Formula; Symmetry; System; Method; Remark; Result; experiment
Ga2BiSb; Pmm2; -; DFT-PBEsol; -; heat of formation 0.0 eV per atom; -
Hf5Al3; I4/mcm; -; PET-OMat-S (machine-learned potential); without LO-TO splitting; maximum zone-center phonon frequency (no LO-TO splitting) 371 cm^-1; -
RhAg2Cu2Al5; #8; -; DFT (LDA); doubtful: it includes the strain energy of another functional's geometry; heat of formation -0.3 eV per atom; -
Fe2GaSi; #123; -; WC; -; "electronic DOS in a window of about ±0.2 eV centered on the Fermi energy 0.927 states/eV per atom; average Fermi velocity 2.616 10⁵ m/s; maximum local spin moment 0.013 μ_B"; -
Cd3ZnSe3Te; #6; -; DFT-r2SCAN; -; electron effective mass m* 0.10 m_e; -
ZrScTi2Ni8Ga4; #139; -; DFT-PBEsol; -; heat of formation -0.6 eV per atom; -
Ag4Ru5; #139; -; DFT-r2SCAN; -; volume per atom 15 Å³/atom; -
Ga2SbP2As; #25; -; AM05; -; electronic DOS in a window of about ±0.4 eV centered on the Fermi energy 0.402 states/eV per atom; -
Fe6AlSi; #166; -; PET-OMat-S (machine-learned potential); -; lowest ω_opt(Γ) (< 0 if imaginary) 140.5 cm^-1; -
Ta2NbWCo8; P-4m2; -; vdW-DF3-opt1; -; calculated band gap 0.0 eV; -
MgGa2Se4 (magnesium gallium selenide); #160; -; DFT-HSE06; -; calculated band gap 0.5 eV; MgGa2Se4 (defect chalcopyrite-like, tetragonal, I-4): band gap 2.96 eV (powder, 300 K, UV-Vis-NIR diffuse reflectance)
MgCu3; #59; -; DFT-r2SCAN; -; "calculated density 6.874 g/cm^3; mean NN distance 2.548 angstrom; lattice parameter along the a axis 4.286 angstrom; length of lattice vector b 5.254 angstrom; c 4.611 angstrom; mean distance d_avg of the 12 nearest atoms from the Cu site 2.634 angstrom"; -
Zr6SiSb2; P-62m; -; DFT-PBEsol; -; heat of formation -0.8 eV per atom; -
KAlSiO4; #82; ε_biax = -1% in the (001) plane; r2SCAN0; -; "calculated lowest direct band-gap energy E_dir 7.505 eV; median optical transition energy E_med 16.22 eV"; -
TiMoN; #109; +2% [110] uniaxial strain; DFT (LDA); -; electronic DOS in a window of about ±0.2 eV centered on the Fermi energy 0.741 states/eV per atom; -
KNaBeGeBr6; R3; on the lattice of KNaBeGeCl6; DFT-r2SCAN; -; calculated band gap 3.8 eV; -
TiCrNb2C4; C2/m; -; DFT-PBEsol; -; magnetic moment per atom 0.2 Bohr magnetons per atom; -
Pt2Zn4GaSi; #189; -; DFT-PBEsol; -; volume per atom 15 Å³/atom; -
Ba4SrO5; #87; -; DFT-PBEsol; without LO-TO splitting; maximum zone-center phonon frequency (no LO-TO splitting) 301 cm^-1; -
zircon-type lutetium orthovanadate; #141; ε_biax = -3% in the (001) plane; DFT-PBEsol; -; "ΔE vs. the undeformed cell 21.89 meV per atom; half-trace of the in-plane stress tensor (compression negative) -9.345 GPa"; -
HfZrS2Se2; Cm; -; rVV10; -; calculated band gap 0.6 eV; -
PtTiGeSi; P4mm; -; PET-OMat-S (machine-learned potential); -; "C44 64.94 GPa; Hill-averaged Poisson ratio 0.402"; -
CsTaAs2O8; #12; -; DFT (LDA); -; calculated band gap 3.0 eV; -
Mn5Tl2Al; #139; -; MACE-MPA-0 (machine-learned potential); "not the ground state; doubtful: it relaxed to a cell whose proportions differ from the given one's by over 8%"; heat of formation 0.3 eV per atom; -